DFT results

Pt4Co2Cr [C2/m] was studied in r2SCAN, where its modulus of rigidity equals 102 GPa and its Young's modulus equals 263 GPa.

HfCuRbS3 [Cmcm] was studied in r2SCAN, where its modulus of rigidity equals 30 GPa and its Young's modulus equals 73 GPa.

Y2O3 [Pn-3m] was studied in r2SCAN, where its modulus of rigidity equals 71 GPa and its Young's modulus equals 184 GPa. In experiments on Y2O3 (Ia-3), the shear modulus is 67 GPa and the Young's modulus is 179.8 GPa (polycrystal, 99.7% dense, ultrasonic).

Within r2SCAN, MoTaC [P-3m1] is found to have a modulus of rigidity of 152 GPa and a Young's modulus of 386 GPa.

Na3BN2 [P21/c] was studied in r2SCAN, where its modulus of rigidity equals 25 GPa and its Young's modulus equals 66 GPa.

D019 Al3La was studied in r2SCAN, where its modulus of rigidity equals 43 GPa and its Young's modulus equals 105 GPa.

Within r2SCAN, V7Ta3O25 [P4/n] is found to have a modulus of rigidity of 42 GPa and a Young's modulus of 96 GPa.

Within r2SCAN, GdSc15O24 [C2] is found to have a modulus of rigidity of 83 GPa and a Young's modulus of 215 GPa.

SnNi3Ge [P-6m2] was studied in r2SCAN, where its modulus of rigidity equals 64 GPa and its Young's modulus equals 170 GPa.

Ta2HfSc6LiC6Cl6 [C2/m] was studied in r2SCAN, where its modulus of rigidity equals 55 GPa and its Young's modulus equals 133 GPa.

YRb3TeO6 [R-3c] was studied in PBEsol, where its modulus of rigidity equals 26 GPa and its Young's modulus equals 67 GPa.

WMo7Re [C2/m] was studied in r2SCAN, where its modulus of rigidity equals 129 GPa and its Young's modulus equals 337 GPa.